First-principles data

Formula & Space group & System & Method & Remark & Result & expt. \\
\hline
(103) tetragonal Fe$_2$Co surface & I4/mmm & - & r2SCAN & - & electron work function 4.91 eV & - \\
VO2(B) & C2/m & - & r2SCAN+U & not an altermagnet & current spin polarization along the optimal direction 0.00 %; largest altermagnetic band splitting 0.00 eV; avg. altermagnetic splitting ΔE$_{avg}$ 0.000 eV & - \\
trigonal BaCoO$_2$ & P3$_1$21 & - & r2SCAN & - & crystallographic density D$_x$ 5.73 g/cc; formation energy with respect to competing phases 13 meV atom⁻¹; cohesive energy 5.12 eV per atom & - \\
hexagonal Th$_2$TcAl$_3$ & P6$_3$/mmc & compare: mixture & PBEsol against the same mixture relaxed again & - & ΔE vs. competing-phase mixture (PBEsol) -38 meV atom⁻¹ & - \\
orthorhombic InGaS$_3$ & Cmc2$_1$ & light: 405, lifetime: 1, gap: G0W0, bands: semilocal & G0W0 from r2SCAN, with r2SCAN's spin-orbit correction & - & calculated band-gap energy (E$_g$) in the PV cell 3.10 eV & InGaS3 (P61): band gap = 2.73 eV (imaging spectroscopic ellipsometry) \\
Cr(BF4)F & C2/c & - & spin-polarised G0W0 from HSE06 (with r2SCAN+U's spin-orbit coupling added) & - & conduction-band-edge exchange splitting ΔE$_{ex}$ (G₀W₀/HSE06 + SOC) 0.57 eV; SOC-corrected G₀W₀ bandgap (HSE06 starting point) 7.49 eV; energy of the lowest unoccupied d state above the CBM (G0W0 on HSE06, with SOC) 0.00 eV & - \\
hexagonal Mn$_2$Sn$_3$O$_8$ & P6$_3$mc & - & r2SCAN+U & - & atomic volume 12.8 Å³/atom & - \\
(100) triclinic Zn$_3$(AsO$_4$)$_2$·4H$_2$O surface & P$\bar{1}$ & - & r2SCAN+rVV10 & - & VBM depth below vacuum 6.83 eV & - \\
Sr4Zn & I4/mmm & - & r2SCAN & - & shear modulus of elasticity 10 GPa; Young modulus 25 GPa & - \\
ZrCrMn & Pm & - & r2SCAN & - & max. atomic moment 3.24 μB; μ_0M_s 0.00 T; modulus of the electron spin polarization P(E$_F$) 23 % & - \\
tetragonal Ga$_2$SiS & I$\bar{4}$2d & - & r2SCAN+rVV10 & - & atomic volume 21.3 Å³/atom & - \\
orthorhombic Mn$_9$Fe$_4$Ga$_{11}$ & Cmmm & - & r2SCAN+DMFT at 600 K with a fixed double counting, paramagnetic & - & PM-state E$_{gap}$ (DMFT) 0.0 eV; largest single-axis instantaneous local moment from dynamical mean-field theory 3.81 μB; local magnetic moment at long times in dynamical mean-field theory 3.69 μB & - \\
rhombohedral In$_3$VO$_6$ & R$\bar{3}$ & - & r2SCAN+DMFT at 600 K, paramagnetic & - & largest single-axis instantaneous local moment from dynamical mean-field theory 2.13 μB; maximum persistent local magnetic moment along one axis in the paramagnetic state (DMFT) 1.95 μB & - \\
monoclinic Ba$_3$Fe$_2$O$_6$ & P2$_1$/c & - & r2SCAN+U & - & crystallographic density D$_x$ 4.96 g/cc; formation energy with respect to competing phases 43 meV atom⁻¹ & - \\
monoclinic Sn$_2$OF$_5$ & C2/m & - & TASK & - & calculated band gap 3.45 eV & - \\
Cs2TlYBr6 & Fm-3m & - & HSE06 & - & calculated direct gap E$_g$^dir 4.40 eV & - \\